Au₂S in Pn3̄m, under 2 GPa by rSCAN → volume 23.9 Å³ per atom; vs measured: Au2S (Pn-3m) at ambient pressure: volume 21.09 Å³/atom (diffraction)